Simulation summary

| Crystal | Symmetry | Functional | Result | expt. |
|---|---|---|---|---|
| alpha-Al2O3 | R-3c | RPBE | enthalpy of formation -2.78 eV atom⁻¹ | formation enthalpy -1675.7 kJ/mol, or -3.4735 eV/atom (rhombohedral, 298 K) |
| NbF5 (niobium pentafluoride) | No. 12 | PBE+D3 | mean atomic volume 15.4 Å^3/atom | volume 14.72 Å³/atom (diffraction) |
| CoPt3 | Pm-3m | r2SCAN+D4 | enthalpy of formation -0.13 eV atom⁻¹ | - |
| InBr3 | C2/m | DFT-HSE06 | theoretical smallest direct band-gap energy Eg,dir 4.04 eV | - |
| Be2(BO3)(OH) | No. 61 | RPBE | mean atomic volume 8.9 Å^3/atom | volume 8.25 Å³/atom (diffraction) |
| Pb2Nb2O3(SeO3)4 | C2/c | DFT-PBEsol | enthalpy of formation -1.51 eV atom⁻¹ | - |
| fluorite-type mercuric fluoride | - | optB88-vdW | enthalpy of formation -1.51 eV atom⁻¹ | formation enthalpy -422.58 kJ/mol (298 K) |
| cubic perovskite strontium germanate | - | PBE+D3 | shear modulus of a randomly oriented polycrystal 124 GPa; isotropic Young's modulus 298 GPa; Poisson's ratio of a randomly oriented polycrystal 0.207; elastic stiffness coefficient c11 300 GPa; elastic stiffness coefficient c12 105 GPa; elastic stiffness coefficient c13 105 GPa | - |